{"compound": "Hg₂ZnS₃ (mercury zinc sulfide)", "space_group": "#44", "method": "PET-MAD-S 1.6 (machine-learned potential)", "formation enthalpy [eV/atom]": -0.5}
{"compound": "ordered Sc₀.₆In₀.₂Al₀.₂N (110) surface", "space_group": "#107", "system": "4.4 Å film", "method": "DFT (PBEsol)", "electron affinity [eV]": 3.1}
{"compound": "ordered In₀.₇₅Ga₀.₂₅Se", "space_group": "#8", "system": "sheet, 2 layers", "method": "PBEsol+D3", "calculated Eg (direct) [eV]": 1.038}
{"compound": "WMoTe4", "space_group": "Cm", "system": "sheet, 1 layer", "method": "SevenNet-0+D3(BJ) (machine-learned potential)", "cleavage energy Ecl [J/m^2]": 0.6}
{"compound": "ScPb₂NbO₆ (scandium lead niobium oxide)", "space_group": "#38", "system": "neutral lead-site vacancy, 30-atom cell", "method": "PBE0", "calculated largest energy gap near the Fermi level [eV]": 3.680, "calculated electronic gap between occupied and empty levels [eV]": 0.575, "observed": "undoped ScPb2NbO6 (alloy, Pm-3m): band gap = 3.2 eV (optical absorption edge)"}
{"compound": "ordered K₀.₅Na₀.₅H", "space_group": "#123", "method": "DFT (PBEsol)", "mean atomic volume [A^3/atom]": 18}
{"compound": "delafossite CuInO2", "space_group": "R-3m", "system": "neutral O vacancy, 28-atom cell, from the pure elements", "method": "PBE+D4", "remark": "doubtful: it includes the strain energy of another functional's geometry", "defect formation energy [eV]": 3.4}
{"compound": "trigonal Te (101̄1) surface", "space_group": "#152", "system": "17.9 Å film", "method": "DFT (PBEsol)", "electron work function [eV]": 5.2, "observed": "Te (hexagonal, P3121): work function = 4.95 eV"}
{"compound": "Sr₂TiRuO₆ (strontium titanium ruthenium oxide)", "space_group": "#87", "method": "MACE-MPA-0 (machine-learned potential)", "mean atomic volume [A^3/atom]": 12}
{"compound": "Mg₃Au intermetallic", "space_group": "#165", "system": "(0001) surface, 4.3 Å film", "method": "EAM (force field)", "surface energy [J/m^2]": 0.5}
{"compound": "MoRu2IrO8", "space_group": "Pm", "method": "DFT (r2SCAN)", "total magnetic moment per atom [μB/atom]": 0.1}
{"compound": "GaScAl₂O₆ (gallium scandium aluminum oxide)", "space_group": "#146", "method": "DFT (PBEsol)", "remark": "doubtful: it includes the strain energy of another functional's geometry", "mixing enthalpy with respect to R3 GaAl₃O₆ and R3 GaSc₃O₆ [meV/atom]": 32.07}